First-principles data

At the HSE06 hybrid DFT level, tetragonal uranium nitride chloride (space group P4/nmm) (remark: doubtful) shows a calculated VBM–CBM gap of 0.71 eV.

According to LC-ωPBE, BC8 silicon (+3% uniaxial strain along [110]) has a cell volume per atom of 18.1 Å3/atom. When unstrained Si (Ia-3) is measured, the volume is 18.26 Å³/atom (diffraction).

According to HSE06+D3, monoclinic C₂H₄Sb₄ (space group Cc) has a cell volume per atom of 20.3 Å3/atom.

According to HSE06 hybrid DFT, monoclinic Ag₃Cu₂NiIr (space group Cm) has a calculated VBM–CBM gap of 0.00 eV.

At the MS2 level, monoclinic MoPb₃O₆ (space group C2/m) (-3% biaxial strain in the (001) plane) shows a cell volume per atom of 14.7 Å3/atom.

According to PBEsol+DMFT, tetragonal cesium tetrachloromanganate(II) (space group I4/mmm) (remark: not the ground state) has a calculated VBM–CBM gap of 4.73 eV.

According to HSE06+D3, triclinic C₈H₁₂S₄ (space group P-1) (at 1 GPa) (remark: doubtful) has a direction-averaged hole mass mh (harmonic mean) of 1.980 m_e.

According to GGA-PBEsol, monoclinic Mg₄Hg₃CdS₂Se₆ (space group Cm) (-2% uniaxial strain along [010]) has a ΔE vs. the undeformed cell of 1.468 meV atom⁻¹ and a σ_uniaxial (tensile > 0) of -0.865 GPa.

According to MACE-MPA-0 (machine-learned potential), NbAl3 (space group Pm-3m) has a longitudinal wave velocity of the polycrystalline aggregate of 5.915 km s⁻¹, a polycrystalline shear wave velocity of 2.735 km s⁻¹ and a Debye characteristic temperature from elastic data of 364.7 K.

According to r2SCAN meta-GGA, Zn2CrO4 (space group C2/c) (on the lattice of Zn2WO4) has a net magnetization of 0.29 μ_B/atom.

At the GGA-PBEsol level, rhombohedral CdGaInO₄ (space group R3m) (remark: without LO-TO splitting) shows an ω_max(Γ) of 602 1/cm.

At the HSE06 hybrid DFT level, tetragonal Al₄Ru₅W (space group P4/mmm) (at 5 GPa) shows a calculated VBM–CBM gap of 0.00 eV.

According to GGA-PBEsol, tetragonal TlMg₅Ag₄ (space group P4/mmm) (+1.5% biaxial strain in the (001) plane) has an optical reflectivity at a wavelength of 589 nm of 81.20 %, a refractive index n (λ = 589 nm) of 1.150, a 589 nm extinction coefficient of 4.454, a refractive index n (λ = 193 nm) of 0.551 and a 193 nm extinction coefficient of 1.329.

According to EAM (force field), tetragonal AlPdNi₂ (space group P4/mmm) (remark: without LO-TO splitting) has an ω_max(Γ) of 302 1/cm.

According to HSE06+D3(BJ), trigonal W₃MoSe₇Te (space group P3m1) has an electron effective mass of 0.57 m_e.

According to SevenNet-0 (machine-learned potential), monoclinic Sn₂Ti₅HfO (space group Cm) (remark: without LO-TO splitting) has an ω_max(Γ) of 360 1/cm.